{"formula": "lithium iodate", "sg": "P3, No. 143", "observed": "LiIO3 (P63): band gap 4.0 eV (room-temperature experimental gap)", "xc": "r2SCANh", "computed widest band gap in the vicinity of the Fermi level [eV]": 5.023, "computed E_LUMO − E_HOMO [eV]": 5.023}
{"formula": "Ga3AlAs2P2", "sg": "P1, No. 1", "case": "Pb_{Ga} (site 3 of 3), 1 in every 12 substituted", "xc": "HSE06 hybrid DFT", "computed widest band gap in the vicinity of the Fermi level [eV]": 1.350, "computed E_LUMO − E_HOMO [eV]": 0.000}
{"formula": "beta-silicon nitride", "observed": "Si3N4 (amorphous): band gap 5.0 eV (stoichiometric)", "xc": "DFT-LDA", "computed widest band gap in the vicinity of the Fermi level [eV]": 4.079, "computed E_LUMO − E_HOMO [eV]": 4.079}
{"formula": "Zn6S2Se3Te", "sg": "P3m1", "case": "Sb substituting for Se (site 1 of 3), 1 in 9", "xc": "DFT-LDA", "remark": "doubtful", "computed widest band gap in the vicinity of the Fermi level [eV]": 0.299}
{"formula": "scheelite calcium tungstate", "case": "Nb_{W}, 1 in every 4 substituted", "xc": "GGA-PBE", "computed widest band gap in the vicinity of the Fermi level [eV]": 3.798, "computed E_LUMO − E_HOMO [eV]": 0.000}
{"formula": "bismuth oxyselenide", "sg": "I4/mmm, No. 139", "xc": "AM05", "computed widest band gap in the vicinity of the Fermi level [eV]": 0.462, "computed E_LUMO − E_HOMO [eV]": 0.462}
{"formula": "Ge3Si5", "sg": "R3m, No. 160", "case": "Sb_{Ge} (site 3 of 3), 1 in every 12 substituted", "xc": "r2SCAN meta-GGA", "computed widest band gap in the vicinity of the Fermi level [eV]": 0.685, "computed E_LUMO − E_HOMO [eV]": 0.000}
{"formula": "Mg2TaMoO6", "sg": "R3", "case": "neutral Mo vacancy, 40-atom cell", "xc": "PW91", "remark": "not the ground state", "computed widest band gap in the vicinity of the Fermi level [eV]": 1.774, "computed E_LUMO − E_HOMO [eV]": 0.062}
{"formula": "InGa4AlN6", "sg": "P3m1, No. 156", "case": "P_{N} (site 5 of 6), 1 in every 24 substituted", "xc": "GGA-PBE", "computed widest band gap in the vicinity of the Fermi level [eV]": 0.773, "computed E_LUMO − E_HOMO [eV]": 0.773}
{"formula": "AsSbSe3", "sg": "Pnma", "case": "Sn substituting for Sb, 1 in 8", "xc": "optB86b-vdW", "computed widest band gap in the vicinity of the Fermi level [eV]": 0.230, "computed E_LUMO − E_HOMO [eV]": 0.000}
{"formula": "Ge5Si", "sg": "Imm2, No. 44", "case": "Ge_{Si}^{0}, 54-atom simulation cell, -0.75% equibiaxial strain parallel to (001)", "xc": "GGA-PBEsol", "computed widest band gap in the vicinity of the Fermi level [eV]": 0.305, "computed E_LUMO − E_HOMO [eV]": 0.305}
{"formula": "pre-perovskite lead titanate", "sg": "I4/m, No. 87", "xc": "PBE0", "computed widest band gap in the vicinity of the Fermi level [eV]": 4.389, "computed E_LUMO − E_HOMO [eV]": 4.389}
{"formula": "InAl2N3", "sg": "Cmc21", "xc": "r2SCAN+D3(BJ)", "computed widest band gap in the vicinity of the Fermi level [eV]": 2.113, "computed E_LUMO − E_HOMO [eV]": 2.113}
{"formula": "HfSn2S5Se", "sg": "P3m1", "case": "Br substituting for Se, 1 in 4", "xc": "PBE+D3(BJ)", "computed widest band gap in the vicinity of the Fermi level [eV]": 0.773, "computed E_LUMO − E_HOMO [eV]": 0.000}
{"formula": "cadmium sulfide", "sg": "P-3m1, No. 164", "case": "Sb_{Cd}, 1 in every 18 substituted", "observed": "undoped CdS (phase not stated): band gap 2.4 eV (bulk macrocrystals)", "xc": "B3LYP", "computed widest band gap in the vicinity of the Fermi level [eV]": 0.855, "computed E_LUMO − E_HOMO [eV]": 0.000, "net spin magnetic moment per cell [μ_B]": 0.999, "maximum spin magnetic moment on a single atom [μ_B]": 0.061}
{"formula": "Mg2Zn5O7", "sg": "R3m", "case": "Al substituting for Zn (site 5 of 5), 1 in 15", "xc": "vdW-DF-cx", "remark": "doubtful", "computed widest band gap in the vicinity of the Fermi level [eV]": 0.821}
{"formula": "LiAgO", "sg": "P-42m", "case": "Pd substituting for Li, 1 in 8", "xc": "optB86b-vdW", "remark": "doubtful: the moment doesn't fit the electron count, so bands are partly filled on this k-mesh", "computed widest band gap in the vicinity of the Fermi level [eV]": 0.539, "computed E_LUMO − E_HOMO [eV]": 0.000}
{"formula": "SnSi4Ge5", "sg": "I-4, No. 82", "case": "Ga_{Si}, 1 in every 12 substituted", "xc": "revPBE", "computed widest band gap in the vicinity of the Fermi level [eV]": 0.566, "computed E_LUMO − E_HOMO [eV]": 0.000}
{"formula": "W2SSe3", "sg": "P3m1, No. 156", "xc": "HSE06@PBE", "computed widest band gap in the vicinity of the Fermi level [eV]": 1.280, "computed E_LUMO − E_HOMO [eV]": 1.280}
{"formula": "manganese sulfide", "sg": "Cmc2_1, No. 36", "case": "As_{S}, 1 in every 16 substituted", "xc": "HSE06 hybrid DFT", "computed widest band gap in the vicinity of the Fermi level [eV]": 1.963, "computed E_LUMO − E_HOMO [eV]": 1.013, "net spin magnetic moment per cell [μ_B]": 1, "maximum spin magnetic moment on a single atom [μ_B]": 4.214}
{"formula": "stannite CuZn2GaSe4", "xc": "PBE+D3", "computed widest band gap in the vicinity of the Fermi level [eV]": 0.632, "computed E_LUMO − E_HOMO [eV]": 0.632}
{"formula": "GaAl3O6", "sg": "R3, No. 146", "case": "Sn_{Al} (site 3 of 3), 1 in every 12 substituted", "observed": "GaAl3O6 (alloy, R-3c): band gap 7.88 eV (film, XPS energy-loss onset)", "xc": "GGA-PBEsol", "computed widest band gap in the vicinity of the Fermi level [eV]": 3.321, "computed E_LUMO − E_HOMO [eV]": 0.000}
{"formula": "SiO2", "sg": "Ima2", "observed": "SiO2 (quartz, P3121): band gap 9.0 eV (approximate)", "xc": "LAK", "computed widest band gap in the vicinity of the Fermi level [eV]": 6.174, "computed E_LUMO − E_HOMO [eV]": 6.174}
{"formula": "Ge3SiO8", "sg": "Pmmm, No. 47", "xc": "HSE06 hybrid DFT", "computed widest band gap in the vicinity of the Fermi level [eV]": 4.358, "computed E_LUMO − E_HOMO [eV]": 4.358}
{"formula": "LiCrS2", "sg": "C2/m, No. 12", "case": "V_{Cr}^{0}, supercell size: 32 atoms", "xc": "r2SCANh", "remark": "doubtful: the moment doesn't fit the electron count, so bands are partly filled on this k-mesh", "computed widest band gap in the vicinity of the Fermi level [eV]": 1.299, "computed E_LUMO − E_HOMO [eV]": 0.000, "net spin magnetic moment per cell [μ_B]": 2.5, "maximum spin magnetic moment on a single atom [μ_B]": 2.949}
{"formula": "LuTlSe2", "sg": "R-3m, No. 166", "xc": "GGA-PBEsol", "computed widest band gap in the vicinity of the Fermi level [eV]": 0.837, "computed E_LUMO − E_HOMO [eV]": 0.837}
{"formula": "Zr3TiO8", "sg": "I-42m, No. 121", "case": "Ti_{Zr}^{0} (4-fold site), supercell size: 24 atoms", "xc": "r2SCAN meta-GGA", "computed widest band gap in the vicinity of the Fermi level [eV]": 3.510, "computed E_LUMO − E_HOMO [eV]": 3.510}
{"formula": "zinc silicate", "sg": "I-42d, No. 122", "case": "Zn_{Si}^{0}, supercell size: 28 atoms", "observed": "undoped Zn2SiO4 (willemite, R-3): band gap 5.4 eV", "xc": "GGA-PBE", "computed widest band gap in the vicinity of the Fermi level [eV]": 2.278, "computed E_LUMO − E_HOMO [eV]": 0.000}
{"formula": "Sn2S3Se", "sg": "Cm, No. 8", "xc": "DFT-LDA", "computed widest band gap in the vicinity of the Fermi level [eV]": 0.922, "computed E_LUMO − E_HOMO [eV]": 0.922}
{"formula": "Al3As2Sb", "sg": "P3m1, No. 156", "case": "Al_{i}^{0}, supercell size: 48 atoms", "xc": "r2SCAN meta-GGA", "remark": "doubtful", "computed widest band gap in the vicinity of the Fermi level [eV]": 0.827}
{"formula": "LiI", "sg": "P63mc", "case": "neutral Li interstitial, under -1.2% of biaxial strain in the (0001) plane, 36-atom cell", "observed": "LiI (P63mc): optical gap 6.12 eV (film, exciton spectrum)", "xc": "HSE06 hybrid DFT", "computed widest band gap in the vicinity of the Fermi level [eV]": 3.719, "computed E_LUMO − E_HOMO [eV]": 1.429, "net spin magnetic moment per cell [μ_B]": 1, "maximum spin magnetic moment on a single atom [μ_B]": 0.085}
{"formula": "diamond cubic silicon", "sg": "Fd-3m, No. 227", "case": "As_{Si}, 1 in every 32 substituted", "observed": "undoped Si (diamond cubic, Fd-3m): band gap 1.1 eV", "xc": "r2SCAN meta-GGA", "computed widest band gap in the vicinity of the Fermi level [eV]": 0.674, "computed E_LUMO − E_HOMO [eV]": 0.000}